Simulation summary

compound  symmetry  case  method  remark  result  measured
YTaO4 (yttrium tantalate)  I-4m2, no. 119  -  DFT-PBEsol  doubtful: it includes the strain energy of another functional's geometry  ΔHf -3.32 eV atom⁻¹  YTaO4 (M' monoclinic, P2/c): formation enthalpy = -2067 kJ/mol (powder, 298 K, oxide melt solution calorimetry with literature oxide enthalpies)
PbSnSSe  R3m, no. 160  -  PET-OMat-S (machine-learned potential)  -  mean atomic volume 27.5 Å^3/atom  -
Au  Fm-3m  -  r2SCAN+D3(BJ)  -  density of states within about 0.4 eV of the Fermi energy 0.263 states/eV per atom  -
In2NaLiO2  P4/mmm, no. 123  m/n superlattice, m = 1, n = 1  MACE-MPA-0 (machine-learned potential)  -  mean atomic volume 15.4 Å^3/atom  -
KTlTeCl6  F-43m, no. 216  m/n superlattice, m = 1, n = 1  DFT-r2SCAN  -  mean atomic volume 28.9 Å^3/atom  -
Al4SbAsBi2  P-4m2, no. 115  m/n superlattice, m = 1, n = 1  DFT-PBEsol  -  mass per unit volume 5.206 g/cm³; mean nearest-neighbor separation 2.630 angstrom; lattice parameter along the a axis 4.339 angstrom; lattice constant c 12.24 angstrom; mean nearest-neighbour (NN) distance of antimony for a coordination number of 4 2.668 angstrom; mean nearest-neighbour (NN) distance of arsenic for a coordination number of 4 2.538 angstrom  -
Fe2Co3Ni3  P-4m2, no. 115  -  DFT-PBE  -  ΔHf -0.05 eV atom⁻¹  -
InGaTe2  -  sheet  PBE0+D3(BJ)-ATM  doubtful  electron affinity χ 3.30 eV  -
AlZnFe2Co4  P4/mmm, no. 123  m/n superlattice, m = 1, n = 1  DFT (LDA)  -  density of states within about 0.4 eV of the Fermi energy 0.759 states/eV per atom; spin polarization near EF -22.39 %; highest spin magnetic moment among all atomic sites 2.608 μB  -
Li2TaNbO6  R3  -  DFT-PBE  -  ΔHf -2.65 eV atom⁻¹  -
K2TeCl6 (potassium hexachlorotellurate)  Fm-3m, no. 225  -  DFT (LDA)  -  mean atomic volume 25.7 Å^3/atom  volume = 28.96 Å³/atom (diffraction)
LaCoNiGe2  P4/mmm, no. 123  m/n superlattice, m = 2, n = 2  vdW-DF-C09  -  ΔHf -0.63 eV atom⁻¹  -